Task: estimate the r2SCAN result for orthorhombic Au1 Cu1 Ni1 (Cmcm).
Answer: N_3d(E_F) of Ni in states/(eV·Ni atom) 1.05, N_3d(E_F) of Cu in states/(eV·Cu atom) 0.13 and N_5d(E_F) of Au in states/(eV·Au atom) 0.14

Q: What does r2SCAN give for Ba2P2O7 (Amm2)?
A: The volume per atom is 16.4 Å3/atom.
In the lab, Ba2P2O7 (Pnma) shows a volume of 16.33 Å³/atom (298 K, diffraction).